DFT results

Crystal  Symmetry  Method  Volume [Å³ per atom]  measured
tetragonal I2SV2  I4mm, no. 107  r2SCAN+rVV10  27  -
tetragonal AuCs3O2  P4_2/mnm, no. 136  r2SCAN+rVV10  28  AuCs3O2 (P21/c): volume = 28.83 Å³/atom (diffraction)
rhombohedral BKO6Si2  R3, no. 146  r2SCAN meta-GGA  13  BKO6Si2 (P212121): volume = 12.23 Å³/atom (diffraction)
tetragonal BO4W  I4_1/a, no. 88  r2SCAN meta-GGA  8  -
monoclinic AgF6Tl  C2, no. 5  r2SCAN meta-GGA  15  -
monoclinic Ca2LaO6Os  Pc, no. 7  r2SCAN meta-GGA  13  -
tetragonal La3MnN5  I4/mcm, no. 140  DFT (PBE)  15  -
trigonal Al2MnPd3  P-3m1, no. 164  r2SCAN meta-GGA  14  -
monoclinic AlIRb2S2  C2/m, no. 12  HSEsol  35  -
tetragonal CrFFr3O4  I4/mcm, no. 140  r2SCAN meta-GGA  23  -
monoclinic CsFeO8Se2  C2/m, no. 12  r2SCAN+U  18  -
monoclinic AuPdRbS2  C2/m, no. 12  r2SCAN+rVV10  25  -
Sr3NiRhO6  R-3c  r2SCAN+U  13  -
rhombohedral Al3O6Sc  R3, no. 146  r2SCAN meta-GGA  9  -
Ba2BiCrO6  Fm-3m  r2SCAN+rVV10  14  -
LaAgO2  R-3m  r2SCANh  19  -
Li3FeN2  I-42d  r2SCAN+rVV10  9  -
trigonal zinc antimonate  P-31m, no. 162  HSE06 hybrid DFT  12  ZnSb2O6 (P42/mnm): volume = 11.19 Å³/atom (diffraction)
CsCl-type LuPd  Pm-3m  DFT (PBE)  20  volume = 20.04 Å³/atom (diffraction)
tetragonal CoKNa2O4  I-42m, no. 121  r2SCAN meta-GGA  15  -
trigonal FeGeMn  P-3m1, no. 164  r2SCAN+rVV10  13  -
Sc2TiO2S2  P63/mmc  r2SCAN meta-GGA  14  -
cubic Os2SnZr  Fm-3m, no. 225  r2SCAN meta-GGA  17  -
Na2MgPb  P63/mmc  DFT (PBE)  29  volume = 28.75 Å³/atom (293 K, diffraction)
orthorhombic Na5S4Tl  Pmn2_1, no. 31  r2SCAN meta-GGA  25  -
rhombohedral Al8Cu9La2  R-3m, no. 166  DFT (PBE)  16  -
LiRhZnSb  F-43m  r2SCAN meta-GGA  15  -
hexagonal As2Ca3Li3Sb  P-62m, no. 189  r2SCAN meta-GGA  22  -
orthorhombic ClCr  Cmcm, no. 63  r2SCAN+U  22  -
tetragonal Cl5Cs2Mn  P4/mmm, no. 123  r2SCAN+U+rVV10  32  -
hexagonal CuSnTi  P6_3mc, no. 186  DFT (PBE)  17  -
Cs3NiO2(O2)2  P-1  r2SCAN+U  23  -